We ran HSE06 on KAlSiO₄ (I4̄, tetragonal) and found that its lattice parameter a is 5.338 Å, its c is 7.619 Å, its mass per unit volume is 2.419 g/cm³, its avg. NN distance rNN is 1.806 Å, its minimum first-shell distance around K is 2.813 Å and its maximum first-shell bond length around potassium is 2.813 Å. Experiment gives KAlSiO4 (phase not stated) a density of 2.59 g/cm³.
When Mn₂CuSnS₄ (I4̄2m, tetragonal) is calculated with PBEsol, the total magnetic moment per atom is 0.00 μ_B/atom.
When HfPdMn (I4mm, tetragonal) is calculated with PET-OMat-S (machine-learned potential) (remark: not the ground state), the average volume per atom is 16.7 Å3/atom.
When Co₄Pd (R3̄m, rhombohedral) is calculated with HSE06 (remark: doubtful: it includes the strain energy of another functional's geometry), the ΔHf is -0.05 eV atom⁻¹.
When La₂Sb (I4/mmm, tetragonal) (+1.2% equibiaxial strain in (001)) is calculated with PBEsol, the average volume per atom is 31.9 Å3/atom. In experiments on unstrained La2Sb (I4/mmm), the volume is 32.32 Å³/atom (diffraction).
We ran HISS on C₈H₁₈As₂O₄ (C2/m, monoclinic) (remark: doubtful) and found that its harmonic mean of the directional hole effective masses is 6.100 m_e.
We ran PET-OMAD-S (machine-learned potential) on MgPbSn₂Te₄ (Cmmm, orthorhombic) and found that its average volume per atom is 30.2 Å3/atom.
We ran MACE-MPA-0 (machine-learned potential) on Co₅Zn₃ (Cmmm, orthorhombic) and found that its average volume per atom is 11.9 Å3/atom.
When ordered Zr₀.₅Ti₀.₅Co (P4₂/mmc, tetragonal) is calculated with EAM (force field), the vt (polycrystal) is 2.372 km s⁻¹ and the ΘD (elastic) is 322.2 K.
We ran LDA on Ni₂Pd₈Ga (C2/m, monoclinic) (FM) (remark: doubtful: it includes the strain energy of another functional's geometry) and found that its ΔHf is -0.14 eV atom⁻¹.
We ran r2SCANh on NaSnF2Br (P21/m) and found that its calculated direct band gap is 4.275 eV.
We ran HSE06+D3 on Pb₄H₆Cl₁₀Si₄ (P1̄, triclinic) and found that its maximum first-shell bond length around lead is 1.763 Å.